Simulation summary

Ga6Al2P7As (P3m1) / GFN1-xTB (tight binding) (remark: without LO-TO splitting) / top zone-centre optical mode 407 1/cm
TiIr3O8 (C2/m) / DFT-PBEsol / atomic volume 10.6 Å^3/atom
Zr2Ti2Si3Ge (Pm) / PW91 / electronic density of states near the Fermi level (within about 0.2 eV) 0.287 states/eV per atom
HfZrV2Si4 (Pm) / DFT (LDA) / density 6.889 g cm⁻³ / mean NN distance 2.468 Å / a-axis length 5.003 Å / cell length b 3.654 Å / unit-cell edge length c 6.382 Å / ∠(a, c) of the conventional cell 90.15 degrees
normal spinel Mg2SnO4 (Fd-3m) / rigid-ion Morse (force field) (remark: without LO-TO splitting) / top zone-centre optical mode 829 1/cm
dyscrasite (Ag3Sb) (Pmm2), biaxial ε∥ = +0.5%, (001) plane / SCAN / electronic density of states near the Fermi level (within about 0.2 eV) 0.269 states/eV per atom
t-HfO2, under an applied pressure of 4 GPa / PET-OMAD-S+D3(BJ) (machine-learned potential) / atomic volume 10.5 Å^3/atom [experiment: HfO2 (P21/c) at ambient pressure: volume = 11.53 Å³/atom (diffraction)]
SrScCu10 (P6/mmm), +3% uniaxial strain along [0001] / DFT (LDA) / electronic density of states near the Fermi level (within about 0.4 eV) 0.494 states/eV per atom
Mo6InAs (Pm-3) / PET-OMAD-S (machine-learned potential) / frequency of the lowest Γ-point optical mode (negative values denote imaginary frequencies) 120.7 1/cm
Nb2CO (P3m1) / DFT-PBE / density 6.432 g cm⁻³ / mean NN distance 2.024 Å / a-axis length 3.243 Å / unit-cell edge length c 6.061 Å / average distance from the O site to its 4 nearest neighbors 2.190 Å
SnReS2Se2 (P3m1) / DFT-r2SCAN / electronic density of states near the Fermi level (within about 0.4 eV) 0.371 states/eV per atom
W5Ge3Si7 (Fmm2), +0.75% biaxial strain in the (001) plane / DFT-PBE / maximum distance from Ge to its first-shell neighbors 2.732 Å / lattice strain Δd/d0 of the (001) planes -0.285 %